DFT results

PBEsol predicts that Ca substituting for Rb in CsRb2MgBr5 (Immm) (1 in 8) (remark: doubtful) has a substitution energy E_sub of 1.2 eV. PET-OMat-S (machine-learned potential) predicts that a (11-20)-oriented surface of SrZnBiH (P3m1, No. 156) (6.7 Å slab) has a γ_surf of 0.4 J/m². HSE06+D3(BJ) predicts that a 2D form of FeRhSe2 (P-4m2, No. 115) (2L) has an E_vac − E_F of 4.2 eV. r2SCAN gives RbAuTe (P63/mmc, No. 194) a cell parameter a of 4.734 Å and a cell parameter along the c axis of 10.47 Å. Experimentally, it has a = 4.681, c = 10.375 Å (diffraction).